Crystal, Symmetry, System, observed, Theory, Remark, Result
ScGaAl3N5, "Imm2, no. 44", -, -, DFT-r2SCAN, -, density 3.883 g cm⁻³; mean nearest-neighbor separation 1.927 Å; unit-cell edge length a 3.174 Å; lattice parameter b 3.175 Å; c 22.55 Å; mean distance d_avg of the 4 nearest atoms from the Sc site 2.067 Å
ordered Mg0.5Hg0.5Te, "Pmn21, no. 31", at 3 GPa, -, DFT-HSE06, -, theoretical Eg 1.54 eV
In3AsS3, "Cm, no. 8", "+4.5% uniaxial strain along [001], other dimensions held", -, r²SCAN+D4, -, energy relative to the unstrained structure 10.37 meV per atom; uniaxial stress σ (positive in tension) 2.592 GPa
VPt, "P4/mmm, no. 123", -2% uniaxial strain along [001], -, optB88-vdW, -, frequency of the lowest Γ-point optical mode (negative values denote imaginary frequencies) 168.7 cm-1
ZnInAlTe4, "I-4, no. 82", -, -, optB88-vdW, -, theoretical Eg (direct) 1.052 eV
CuNiGe3O8, "Cm, no. 8", -1.5% biaxial strain in the (100) plane, -, r²SCAN+rVV10, -, atomic volume 10.0 Å^3/atom
Ti4RuAg, "P4/mmm, no. 123", -, -, DFT-PBEsol, without LO-TO splitting, maximum zone-center phonon frequency (no LO-TO splitting) 333 cm-1
scheelite-type CaZnF4, -, -, volume = 13.00 Å³/atom (diffraction), WC, -, atomic volume 12.2 Å^3/atom
Ba3GaO5, I4/mcm, -, -, DFT-PBEsol, -, formation energy from the elements -2.36 eV/atom
Rh3Pd3Zn3InGa2, "Cmm2, no. 35", at 2 GPa, -, DFT-r2SCAN, -, distance from gallium to the furthest atom in its first coordination sphere 3.099 Å; volumetric change -1.114 %
BaBO3, P1, at 3 GPa, -, DFT-HSE06, -, theoretical Eg 5.10 eV
NiRh2, "Immm, no. 71", on the lattice of IrRh2, -, DFT (LDA), -, D(E) averaged from about 0.2 eV below to about 0.2 eV above EF 2.055 states/eV per atom; mean carrier speed at the Fermi energy 2.347 10⁵ m/s; highest spin moment of any atom 0.000 μB